Simulation summary

formula, symmetry, system, functional, remark, result, expt.
La3CoInS7, "P6_3, hexagonal", spins ferromagnetic, DFT (PBEsol), -, E_form -1.6 eV per atom, -
Ag2HfSO6, Fm-3m, at 5 GPa, r2SCAN meta-GGA, doubtful, hole conductivity effective mass (directional harmonic mean) 3.656 mₑ, -
Kr (krypton), "P6_3/mmc, hexagonal", at 8 GPa, B3PW91, -, calculated VBM–CBM gap 9.6 eV, Kr (Fm-3m) at ambient pressure: band gap 11.6 eV (exciton series limit in absorption and reflection)
SrAuZnAs2, "I-4m2, tetragonal", -, DFT-LDA, doubtful: it includes the strain energy of another functional's geometry, E_form -0.5 eV per atom, -
C8H20AuF6N4P, "C2/m, monoclinic", at 4 GPa, TPSSh, -, calculated VBM–CBM gap 4.3 eV, -
LaHgGa, "P6_3/mmc, hexagonal", on the lattice of LaZnGa, r2SCAN meta-GGA, -, electronic DOS in a window of about ±0.2 eV centered on the Fermi energy 0.637 states/eV per atom, -
VPd4Au3, "Fmmm, orthorhombic", -3% biaxial strain in the (001) plane, DFT (PBEsol), doubtful, energy difference ΔE with respect to the unstrained lattice 18.03 meV per atom, -
Ca2LuNi7P3, "I-4m2, tetragonal", on the lattice of Ca2LuPt7P3, HSE06 hybrid DFT, -, calculated VBM–CBM gap 0.0 eV, -
CH7N7O4, "Pc, monoclinic", "-3% biaxial strain in the (001) plane, other dimensions held", DFT-LDA, -, conduction-band effective mass 5.31 mₑ, -
CrB-type vanadium monoboride, -, "-4.5% uniaxial strain along [010], other dimensions held", mBEEF, -, electronic DOS in a window of about ±0.2 eV centered on the Fermi energy 0.266 states/eV per atom; average band velocity magnitude at E_F 3.834 10⁵ m/s; energy difference ΔE with respect to the unstrained lattice 42.72 meV per atom; uniaxial stress (tension positive) -35.99 GPa, -
CuHg2GaSe4, Ama2, -, r2SCAN meta-GGA, -, mass per unit volume 6.950 g/cm³; avg. NN distance r_NN 2.484 angstrom; a-axis lattice constant 8.332 angstrom; b 8.421 angstrom; unit cell dimension c 11.58 angstrom, -
Ni2SiO4 (dinickel orthosilicate), "Fd-3m, cubic", -, DFT (PBEsol), -, max. atomic spin moment m_s 1.552 μB, "Ni2SiO4 (Pnma): ordered moment 2.03 μB (for Ni, 2 K, neutron powder diffraction)"
Nb3WCN2, "Imm2, orthorhombic", -, PBEsol+DMFT, -, largest paramagnetic-state d-shell local moment at long times 0.094 μB; maximum instantaneous local moment of a d shell 1.650 μB; m*/m_band 1.065, -
RbMgCrI6, P312, -, HSE06 hybrid DFT, doubtful: two programs disagree under PBEsol, conduction-band effective mass 3.89 mₑ, -
VRu3, Pm-3m, -, HISS, -, calculated VBM–CBM gap 0.0 eV, -
C14H6Br2O2, "P-1, triclinic", at 4 GPa, HSE06+D3(BJ), doubtful, hole conductivity effective mass (directional harmonic mean) 4.058 mₑ, -
HfFePd6, "P4/mmm, tetragonal", -, HSE06 hybrid DFT, -, calculated VBM–CBM gap 0.0 eV, -
WS3, Pm-3m, -0.5% uniaxial strain along [111], GFN1-xTB (tight binding), "doubtful: the k-mesh, or the interpolation on it, may be too coarse", V/N 25 A^3/atom, -
CdInSbSe, R3m, -, HSE06 hybrid DFT, -, calculated VBM–CBM gap 0.5 eV, -
In6N4PAs, "P3m1, trigonal", at 4 GPa, vdW-DF-C09, -, V/N 19 A^3/atom, -
C2N2O6S2, "C2/c, monoclinic", at 6 GPa, HSE06+D3(BJ), -, lowest optical phonon frequency at Γ (imaginary shown as negative) 81.95 cm^-1, -
RuBi2, "Pnnm, orthorhombic", -, PET-OMat-S (machine-learned potential), -, E_form 0.1 eV per atom, -
Ba2LaAcO4Br2, "Amm2, orthorhombic", -, r2SCAN meta-GGA, -, calculated VBM–CBM gap 3.7 eV, -
PtCoO2 delafossite, -, +1.5% uniaxial strain along [0001], AM05, -, electronic DOS in a window of about ±0.2 eV centered on the Fermi energy 0.256 states/eV per atom; average band velocity magnitude at E_F 4.808 10⁵ m/s; energy difference ΔE with respect to the unstrained lattice 3.915 meV per atom; uniaxial stress (tension positive) 8.064 GPa, -
indium(II) telluride-I, -, +1.6% uniaxial strain along [001], DFT (PBEsol), -, spectral reflectance at 589 nm 53.44 %; real part of the complex refractive index at 589 nm 5.298; optical constant k at λ = 589 nm 2.419; real part of the complex refractive index at 193 nm 0.897; optical constant k at λ = 193 nm 2.095, -
orthorhombic inverse perovskite Ca3SiO, "Pnma, orthorhombic", -, HSE06 hybrid DFT, -, V/N 21 A^3/atom, volume 20.98 Å³/atom (diffraction)
CuSeO3 (cupric selenite), "P2_1/m, monoclinic", -, DFT (PBEsol), -, electronic DOS in a window of about ±0.4 eV centered on the Fermi energy 0.455 states/eV per atom; spin polarisation of the electronic states near the Fermi level -17.06 %; max. atomic spin moment m_s 0.377 μB, "CuSeO3 (P21/c): ordered moment 0.73 μB (for Cu, the larger of two copper sites' moments, at 1.5 K, by neutron diffraction, on a powder and a single crystal)"
ordered AlAs0.375Sb0.625, "R3m, rhombohedral", at 4 GPa, HSE06 hybrid DFT, -, calculated VBM–CBM gap 1.2 eV, -
rock-salt sodium fluoride, "Fm-3m, cubic", -0.8% biaxial strain in the (001) plane, HSE06@PBE, -, "calculated direct gap E_g,dir 8.584 eV", "unstrained NaF (NaCl structure, Fm-3m): band gap 11.6 eV"
AlB2-type VB2, P6/mmm, -, PET-OMat-S (machine-learned potential), -, single-crystal elastic constant C44 210.9 GPa; ν (Hill average) 0.170; longitudinal sound velocity v_l (polycrystalline) 10.70 km/s; polycrystalline transverse sound velocity 6.748 km/s; Debye characteristic temperature from elastic data 1112 K, "Debye temperature 693 K (calorimetric, low-temperature heat capacity)"
Mg4CrSTe4, "I-4, tetragonal", -, r2SCAN meta-GGA, -, E_form -0.9 eV per atom, -
LaAuTe2, R-3m, -, DFT (PBEsol), -, E_form -0.7 eV per atom, -